Simulation summary

## Co₆BSn₂ (P6̄2m)
PET-OMat-S (machine-learned potential) results
formation energy from the elements: 0.1 eV per atom

## C₆H₉FO₄ (P2₁2₁2₁), 6 GPa
rVV10 results
remark: without LO-TO splitting
top zone-centre optical mode: 3243 cm-1

## Ge₆Se₅Te (C2/m), -0.5% [010] uniaxial strain
DFT-PBEsol results
average volume per atom: 22 Å³ per atom

## AlBN2 (Pmma)
r2SCAN+rVV10 results
cell length a: 6.767 angstrom
b-axis lattice constant: 2.743 angstrom
cell length c: 4.988 angstrom
ρ: 2.360 g/cm3
mean nearest-neighbor separation: 1.535 angstrom

## YGa₃B₄O₁₂ (R32), 16 GPa
DFT-PBEsol results
average volume per atom: 9 Å³ per atom

## V9Cu (Cmmm)
DFT (r2SCAN) results
average volume per atom: 13 Å³ per atom

## ScPt₂Ga₇ intermetallic (I4/mmm)
DFT-PBEsol results
near-Fermi-level density of states (DOS, window half-width ≈ 0.2 eV): 0.271 states/eV per atom

## ordered Zr₀.₈Ti₀.₂Mg (P4/mmm)
DFT (r2SCAN) results
cell length a: 3.481 angstrom
cell length c: 17.49 angstrom
ρ: 4.185 g/cm3
mean nearest-neighbor separation: 3.006 angstrom
d_min(Ti–first shell): 2.930 angstrom
longest Ti–neighbour distance in the first coordination sphere: 2.930 angstrom

## LiSb3O8 (P21/c)
DFT (r2SCAN) results
formation energy from the elements: -1.6 eV per atom

## titanium vanadium carbide (Ti₅VC₆) (C2/m)
DFT-PBEsol results
calculated VBM–CBM gap: 0.0 eV

## rhombohedral BFO (R3c), +1% (112̄0) biaxial strain
SevenNet-l3i5 (machine-learned potential) results
average volume per atom: 13 Å³ per atom
observed: unstrained BiFeO3 (R3c): volume 12.40 Å³/atom (10 K, diffraction)

## Hf2CrMn (Fm-3m), -3% uniaxial strain along [111]
DFT-PBEsol results
total magnetic moment per atom: 0.6 μ_B/atom